DFT results

Rb2PtC2 (space group P-3m1), (11-20) surface, 8.2 Å film by HSE06@PBE -> calculated energy band gap 1.30 eV
orthorhombic TiTaGe2Si2 (space group F222, no. 22), (110) face, 6.3 Å film by DFT-r2SCAN -> calculated energy band gap 0.00 eV
antifluorite Mg2Ge by SCAN -> calculated energy band gap 0.38 eV; vs measured: band gap = 0.57 eV (optical indirect gap)
monoclinic Sn2PtS3Se3 (space group Cm, no. 8) by HSE06@PBE -> calculated energy band gap 1.61 eV